CaMnGeO5 in C2/c by DFT-r2SCAN → maximum local spin moment 2.870 μ_B
thiospinel Sc2MnS4, +1.6% uniaxial strain along [001] by DFT-PBE → maximum local spin moment 4.074 μ_B, E_strain 0.930 meV/atom, tension-positive uniaxial stress 0.907 GPa; vs measured: unstrained Sc2MnS4 (cubic spinel, Fd-3m): ordered moment 5.27 μB (single crystal, for Mn, 1.38 K, single-crystal neutron diffraction refinement)
tetragonal K2NiO2 in I4/mmm, -1% biaxial strain in the (001) plane by DFT-PBEsol → maximum local spin moment 1.200 μ_B, E_strain 0.893 meV/atom, avg. in-plane stress (+ = tension) -0.596 GPa
MnGa2S4 in I-4 by DFT-PBEsol → maximum local spin moment 4.045 μ_B